crystal; space group; system; theory; remark; result; measured
famatinite Cu3SbS4; #121; biaxially strained by +2% in the (001) plane, cell otherwise fixed; LDA; -; DOS within ~0.2 eV of EF 0.251 states/eV per atom; -
TiVS3Se; #156; -; LDA (VWN); -; calculated bandgap 0.00 eV; -
MnTe2; Pa-3; on the lattice of RuTe2; PBE; -; "electron spin polarization in an energy window around EF -34.01 %; maximum spin magnetic moment on a single atom 2.857 μ_B"; unstrained MnTe2 (Pa-3): ordered moment 4.28 μB (for Mn, at 4 K)
Ta2TiVC4; Pmmm; -0.8% biaxial strain in the (010) plane; PBE; -; DOS within ~0.2 eV of EF 0.372 states/eV per atom; -
HfZr3C4; P-43m; on the lattice of HfSn3C4; PBE; -; "average nearest-neighbor distance ⟨dNN⟩ 2.196 Å; ⟨dNN⟩ (Zr site, 4-fold coordination) 2.203 Å"; -
MgZn5O6; #146; biaxially strained by +3% in the (10-10) plane, cell otherwise fixed; PBEsol; -; "average nearest-neighbor distance ⟨dNN⟩ 2.009 Å; minimum first-shell distance around Mg 2.006 Å; longest Mg bond length in the first coordination shell 2.020 Å"; -
Sn3N4; #159; -; mBJ; -; calculated bandgap 1.66 eV; Sn3N4 (γ, spinel, Fd-3m): band gap 1.55 eV
Au2PbSb2; Cmcm; -; r²SCAN+SOC; -; DOS within ~0.2 eV of EF 0.460 states/eV per atom; -
Ag2Cd; #139; -; PBEsol; -; average volume per atom 17.7 Å³ per atom; -
rutile GeO2; -; biaxially strained by +1.6% in the (001) plane, cell otherwise fixed; LDA; doubtful; calculated bandgap 1.63 eV; unstrained GeO2 (rutile, P42/mnm): optical gap 5.35 eV (direct-allowed transition)
P-Ti3AlC; -; -; WC; -; formation energy -0.65 eV per atom; -
ordered W0.5Mo0.5SeTe; #187; +1.5% (0001) biaxial strain; PBE+D3(BJ); -; effective mass of electrons 0.65 m_0; -
ordered Hg0.5Zn0.5S0.875Se0.125; #156; -; PBE; -; calculated bandgap 0.15 eV; -
Hf4VTa5Si6; P3; -; PBEsol; -; DOS within ~0.4 eV of EF 0.683 states/eV per atom; -
MoSSe; -; two-dimensional crystal; rSCAN; doubtful; electron affinity (EA) 3.94 eV; -
Ca2MnVO6; #123; -; PBE; -; "ρ_calc 4.298 g/cm3; average nearest-neighbor distance ⟨dNN⟩ 2.033 Å; unit-cell parameter a 3.808 Å; unit cell dimension c 7.512 Å; ⟨dNN⟩ (Mn site, 6-fold coordination) 1.897 Å"; -